DFT results

Q: What does PBEsol give for Ag$_{2}$CdGeS$_{4}$ (No. 82)?
A: The volume is 22.3 Å³/atom.

Task: estimate the PET-OMat-S (machine-learned potential) result for CrAu$_{4}$ (No. 87) (remark: not the ground state).
Answer: volume 17.3 Å³/atom

Q: What does r2SCAN+rVV10 give for ordered BaYAs$_{0.5}$P$_{0.5}$ (No. 74)?
A: The volume is 35.8 Å³/atom.

Task: estimate the rev-vdW-DF2 result for 2H-WS$_{2}$ (No. 194).
Answer: volume 18.0 Å³/atom
When it is measured, the volume is 17.68 Å³/atom (diffraction).

Task: estimate the PBEsol+U result for EuAg$_{2}$Si$_{2}$ (No. 139).
Answer: volume 19.1 Å³/atom
When EuAg2Si2 (I4/mmm) is measured, the volume is 19.37 Å³/atom (diffraction).

Task: estimate the vdW-DF3-opt1 result for PtSe (P42/mmc).
Answer: volume 21.5 Å³/atom

Task: estimate the r2SCAN+SOC result for SrCa$_{4}$CdSe$_{6}$ (No. 12).
Answer: volume 26.4 Å³/atom

Q: What does r²SCAN give for B$_{2}$PAs (No. 115) (-1.5% biaxial strain in the (100) plane)?
A: The volume is 12.3 Å³/atom.